Compound	Space group	System	observed	Method	Calculated band gap [eV]
MgHgS2	R3m	(11-20) surface, 4.1 Å film	-	HSE06@PBE	3.5
AlN	P-6m2	sheet, 1 layer	bulk AlN (2H, P63mc): band gap 6.2 eV (direct)	HSE06@PBE	4.0
GeSi<sub>5</sub>	Imm2, #44	(010) slab, H-passivated thin film, t = 17.4 Å	-	HSE06@PBE	1.4
chalcopyrite MgSiN<sub>2</sub>	-	-	MgSiN2 (wurtzite-type superstructure, orthorhombic, Pna21): band gap 5.6 eV (powder, X-ray absorption and emission spectroscopy)	DFT-PBE	3.5